Calculated properties

We ran r2SCAN on SmCuP2 (I4/mmm) and found that its cell volume per atom is 17.6 Å³ per atom. In the lab, SmCuP2 (I4/mmm) shows a volume of 17.90 Å³/atom (diffraction).
We ran r2SCAN on VFe2P (I4/mmm) and found that its cell volume per atom is 10.9 Å³ per atom.
When hexagonal KMgBe₃F₉ (P6̄c2) is calculated with r²SCAN0, the cell volume per atom is 12.4 Å³ per atom.
When cubic MgTaFe₄ (F4̄3m) is calculated with r2SCAN, the cell volume per atom is 13.3 Å³ per atom.
We ran PBE on hexagonal LuSF (P6₃/mmc) and found that its cell volume per atom is 19.0 Å³ per atom. As measured, LuSF (R-3m) has a volume of 18.72 Å³/atom (diffraction).
We ran r2SCAN on tetragonal Nd₂InGe₂ (P4/mbm) and found that its cell volume per atom is 24.8 Å³ per atom. Measurements on it find a volume of 24.30 Å³/atom (diffraction).
When Eu2Hf2O5S2 (I4/mmm) is calculated with r2SCAN, the cell volume per atom is 17.0 Å³ per atom.
When trigonal Nb₉C₈S₂ (P3̄m1) is calculated with PBE, the cell volume per atom is 12.9 Å³ per atom.
We ran r2SCAN on Mn2Au (P6222) and found that its cell volume per atom is 15.7 Å³ per atom. In experiments on Mn2Au (I4/mmm), the volume is 15.76 Å³/atom (diffraction).
We ran r²SCAN+U on cubic LiMnF₃ (Pm3̄m) and found that its cell volume per atom is 9.4 Å³ per atom.
When CoV2Cl6 (Pnn2) is calculated with r²SCAN+U+rVV10, the cell volume per atom is 21.0 Å³ per atom.
We ran r²SCAN+rVV10 on orthorhombic CsBrCl₂ (cesium dichlorobromide) (Pnma) and found that its cell volume per atom is 33.8 Å³ per atom.
We ran r2SCAN on HfMnCo2H (Immm) and found that its cell volume per atom is 11.7 Å³ per atom.
We ran r2SCAN on tetragonal MgV₄O₅ (I4/m) and found that its cell volume per atom is 9.8 Å³ per atom.
We ran r2SCAN on trigonal KNaThF₆ (P3̄) and found that its cell volume per atom is 15.0 Å³ per atom. When it is measured, the volume is 15.10 Å³/atom (diffraction).
We ran r2SCAN on trigonal Li₃Ti₃As₄ (P3̄m1) and found that its cell volume per atom is 15.9 Å³ per atom.
When trigonal ZnMn₄O₅ (P3m1) is calculated with r²SCAN+U, the cell volume per atom is 13.1 Å³ per atom.
When RbLaZnTe3 (Cmcm) is calculated with r²SCAN+rVV10, the cell volume per atom is 36.2 Å³ per atom.
When orthorhombic FeTaV₂O₈ (Immm) is calculated with r²SCAN+U, the cell volume per atom is 10.5 Å³ per atom.
We ran HSE06 on tetragonal TlAlTe₂ (I4/mcm) and found that its cell volume per atom is 31.8 Å³ per atom.
When tetragonal MgRuH₈ (I4̄) is calculated with r²SCAN+rVV10, the cell volume per atom is 7.9 Å³ per atom.
When monoclinic KBiFe₂O₅ (C2/c) is calculated with r²SCAN+U, the cell volume per atom is 15.0 Å³ per atom.
When tetragonal Nd₃MgRu₂ (P4/mmm) is calculated with PBE, the cell volume per atom is 24.7 Å³ per atom.
When cubic LiZnSb (lithium zinc antimonide) (F4̄3m) is calculated with PBE, the cell volume per atom is 21.8 Å³ per atom.